DFT results

zinc-blende AlP [F-43m], +1.6% biaxial strain in the (110) plane / PBE0 / theoretical lowest direct bandgap: 4.388 eV; vs observed: unstrained AlP (zincblende, F-43m): smallest direct gap = 3.62 eV (298 K)
1T-HfS2 [P-3m1], +1% biaxial strain in the (0001) plane / PET-OMat-S+D3(BJ) (machine-learned potential) (remark: without LO-TO splitting) / highest phonon wavenumber at q = 0 (without LO–TO splitting): 333 cm-1; vs observed: unstrained HfS2 (P-3m1): highest zone-centre phonon = 336 cm⁻¹ (single crystal, Raman scattering)
CoAgK2F6 [Fm-3m, #225], (001)-plane biaxial strain: -0.5% / PBE / volume per atom: 15.6 Å3/atom
LiGa [Fd-3m] / RPBE / formation energy: -0.30 eV atom⁻¹; vs observed: formation enthalpy = -69 kJ/mol (by direct reaction calorimetry)
tetragonal ZrOS [P4/nmm, #129], (110)-plane biaxial strain: -2.4% / GLLB-SC / directional harmonic mean hole mass ⟨1/mh*⟩⁻¹: 0.554 m₀
CaZn5 [P6/mmm] / SevenNet-l3i5 (machine-learned potential) / formation energy: -0.24 eV atom⁻¹; vs observed: formation enthalpy = -33 kcal/mol (hexagonal, 298 K)
NiIr11 [P-6m2, #187], +1.2% [1-100] uniaxial strain / SevenNet-l3i5 (machine-learned potential) / strain energy: 1.947 meV atom⁻¹ / σ_uniaxial (tensile > 0): 3.601 GPa
Ba2TiSnO6 [P4/mmm], +1.2% uniaxial strain along [001] / PBE / conduction-band effective mass: 0.29 m₀